Computed values

[LDA] (112̄0)-oriented InGaP₂ surface in R3̄m, t_film = 5.6 Å: E_vac − EF = 4.86 eV
[PBE+D3(BJ)] (001)-oriented BiSb surface in P2/m, t_film = 6.4 Å (remark: doubtful: it includes the strain energy of another functional's geometry): surface energy per unit area = 0.48 J/m2
[PBE] Ti₆BSn₂ in P6̄2m: DOS within ~0.4 eV of EF = 0.822 states/eV per atom
[RPBE] open-framework Si (Si24) in Cmcm: computed widest DOS gap near the Fermi level EF = 0.589 eV, computed electronic gap between occupied and empty levels = 0.589 eV; vs experimental value: band gap 1.29 eV (powder, optical absorption edge)
[r2SCAN] W₂MoN₃ in P6̄m2: unit-cell parameter a = 2.860 Å, c = 8.669 Å
[LAK] Al₄P₂AsSb in R3m, Te on the Sb site, 1 out of 4 (remark: doubtful: it includes the strain energy of another functional's geometry): substitutional energy = 0.55 eV
[rev-vdW-DF2] 6R-PbI₂ in R3̄m, nanosheet, thickness of 4 layers: conduction band minimum below the vacuum level = 4.06 eV
[r2SCAN] (100)-oriented TiTaSi₄ surface in C2/m, t_film = 6.8 Å (remark: doubtful): DOS within ~0.2 eV of EF = 0.537 states/eV per atom
[LDA] MoSTe in R3m, sheet, 1 layer (remark: doubtful): conduction band minimum below the vacuum level = 4.95 eV
[PBEsol] SrCaZnN₂ in Cmcm: effective mass of electrons = 0.35 m0
[PBEsol] YB6 in Pm-3m, neutral C interstitial, 28-atom cell: DOS within ~0.4 eV of EF = 0.101 states/eV per atom
[MACE-MPA-0 (machine-learned potential)] Hf₆Te₅SeS₆, nanosheet: ΔE_mix vs. isostructural 2D HfSeS and 2D HfTeS = -0.960 meV per atom
[PBEsol] TaNbN in Cm: unit-cell parameter a = 5.263 Å, lattice constant b = 9.116 Å, c = 4.932 Å, angle β between the conventional lattice vectors a and c = 90.01 degrees
[optB88-vdW] GaScIn₂O₆ in R3: effective mass of electrons = 0.27 m0
[revPBE] (101̄0)-oriented WZ AlAs surface, t_film = 10.5 Å: conduction band minimum below the vacuum level = 3.46 eV; vs experimental value: AlAs (F-43m): electron affinity 3.5 eV (approximate value)
[HSE06@PBE] In2SeS in Cm: computed band gap Eg = 1.16 eV
[PBE] Sr2Pd2In in C2/c, Pb substituting for In, 25% Pb: DOS within ~0.4 eV of EF = 0.479 states/eV per atom
[SevenNet-0 (machine-learned potential)] cubic Li₃Sb, neutral Li monovacancy (next to 4 Li and 4 Sb), Li-rich case, periodic cell with 32 atoms: energy of formation = 0.68 eV
[HSE06@PBE] (112̄0)-oriented MgGeN₂ surface in P3m1, t_film = 8.0 Å: computed band gap Eg = 2.06 eV; vs experimental value: MgGeN2 (Pna21): band gap 4.28 eV (film, optical transmittance)
[PBEsol] CoCrSi2 in P21, (001) surface, 4.5 Å film: E_vac − EF = 4.14 eV
[PBE] Cu3Se2 in P-421m, (100) surface, 9.4 Å film (remark: doubtful: it includes the strain energy of another functional's geometry): surface energy per unit area = 1.09 J/m2
[PBEsol] Mg₅In in P6̄2m, neutral Mg monovacancy (next to 3 In and 9 Mg), periodic cell with 36 atoms: mean radial displacement of the defect's first coordination shell (positive outward) = -0.039 Å, max. displacement of host atoms = 0.087 Å
[PBEsol] CsScBr₂Cl in P4/mmm: E_form = -1.85 eV atom⁻¹
[r2SCAN] TiCoSi in Pnma, (001) surface, 10.2 Å film (remark: doubtful: it includes the strain energy of another functional's geometry): surface energy per unit area = 2.93 J/m2